DFT results

formula; space group; system; method; remark; result; measured
Al8CoTa2Ti; No. 25; -; PBEsol; -; E_f -0.28 eV atom⁻¹; -
RuCo5; P-62m; -; LDA; -; computed VBM–CBM gap 0.00 eV; -
AuInSe2; No. 166; -; HSE06; -; volume per atom 27.7 Å^3/atom; -
Al2AsB2N3; No. 160; -; PET-OMAD-S (machine-learned potential); -; "C44 93.70 GPa; Poisson's ratio (Hill) 0.390"; -
Ga5Hf4Zn2; No. 10; -; HISS; -; DOS within ~0.4 eV of E_F 0.281 states/eV per atom; -
Au10Co2InSn3; No. 8; spins alternating (110) planes; HSE06; -; computed VBM–CBM gap 0.00 eV; -
AgCuF2Pb2S2; No. 115; -; TASK; -; "optical absorption threshold at 10 per micron 2.457 eV; reflectivity at 589 nm 23.12 %; real refractive index (589 nm) 2.852; optical constant k at λ = 589 nm 0.000; real refractive index (193 nm) 2.461; optical constant k at λ = 193 nm 1.627"; -
MoReS2Te2; No. 8; +3.6% shear strain between [001] and [010]; r2SCAN+D3(BJ); -; "DOS within ~0.4 eV of E_F 0.236 states/eV per atom; total energy per atom referenced to zero strain 5.673 meV/atom; tangential stress 2.336 GPa"; -
CoPt12Rh3; No. 123; -; SOGGA; doubtful: it includes the strain energy of another functional's geometry; E_f -0.02 eV atom⁻¹; -
Cd3Se5TeZn3; No. 156; +1.6% biaxial strain in the (0001) plane, other dimensions held; WC; -; electron effective mass m* 0.07 mₑ; -
Ag2LiSbSe4; I-42m; -; PBEsol; -; lowest zone-center optical phonon frequency (negative if imaginary) 18.93 cm^-1; -
Pd7W; No. 139; at 6 GPa; EAM (force field); -; volume per atom 14.8 Å^3/atom; -
Co2InMn; No. 225; -; PBEsol; -; volume per atom 12.8 Å^3/atom; -
GaNi5P; No. 123; +0.8% biaxial strain in the (100) plane; LDA; -; computed VBM–CBM gap 0.00 eV; -
3R-CuO2Y; -; -1.2% biaxial strain in the (10-10) plane; PBEsol; -; volume per atom 14.8 Å^3/atom; -
Al2AsGa2Sb3; No. 42; Amm2 order; LDA; doubtful: it includes the strain energy of another functional's geometry; E_f -0.19 eV atom⁻¹; -
Fe2Ni9As; P4/mmm; -; LDA+SOC; -; "DOS within ~0.4 eV of E_F 1.001 states/eV per atom; maximum site-projected spin moment 2.757 μB; max. abs. orbital moment on a single atom 0.057 μB"; -
Co2CuZr3; No. 123; -; EAM (force field); -; bulk modulus B_0 126 GPa; -
BrCsO6Pd; No. 149; -; PBEsol; -; "G_Hill 25.36 GPa; isotropic Young's modulus in the Voigt–Reuss–Hill (VRH) scheme 66.32 GPa; C11 152.2 GPa; C12 69.18 GPa; C13 19.72 GPa"; -
CaK2Se2; No. 164; -0.8% biaxial strain in the (10-10) plane; MS0; doubtful; hole effective mass (harmonic mean over directions) 2.627 mₑ; -
F2H18N2PdSn6; No. 12; -; HSE06; -; computed VBM–CBM gap 3.57 eV; -
C4H4As8; P21/c; -; r2SCAN+D3(BJ); -; volume per atom 17.9 Å^3/atom; -
BiNiPd6; No. 123; +2% uniaxial strain along [001]; PBEsol+SOC; -; "DOS within ~0.2 eV of E_F 1.420 states/eV per atom; maximum site-projected spin moment 0.705 μB; max. abs. orbital moment on a single atom 0.093 μB"; -
Pb2SnTi3O9; P4/mmm; -; LDA; -; hole effective mass (harmonic mean over directions) 0.425 mₑ; -
B4CrMoNb4; No. 83; -; MACE-MPA-0 (machine-learned potential); -; "G_Hill 169.2 GPa; isotropic Young's modulus in the Voigt–Reuss–Hill (VRH) scheme 427.0 GPa; C11 490.0 GPa; C12 187.1 GPa; C13 203.6 GPa; C33 519.5 GPa"; -
C6H10Cl4N4Pt; No. 2; at 1 GPa; HSE06+D3; -; computed minimum direct band gap 4.011 eV; -
SrCa3Cu4; P3m1; -; BLYP; doubtful: it includes the strain energy of another functional's geometry; E_f -0.26 eV atom⁻¹; -
La4Y2Ge3Se3; C2/m; -; vdW-DF3-opt1; -; computed VBM–CBM gap 0.00 eV; -
X2-O5SiY2; No. 15; -; r2SCAN; -; volume per atom 13.4 Å^3/atom; volume 13.32 Å³/atom (diffraction)
AuCrFe2N; No. 123; -; mBEEF; doubtful; volume per atom 12.1 Å^3/atom; -
ilmenite-type CaO3Sn; -; +0.75% shear strain between [0001] and [1-100]; LMBJ; -; computed minimum direct band gap 5.566 eV; -
2H-CuAlO2; P63/mmc; +0.8% uniaxial strain along [11-20]; DD-r2SCANH; -; computed minimum direct band gap 4.291 eV; -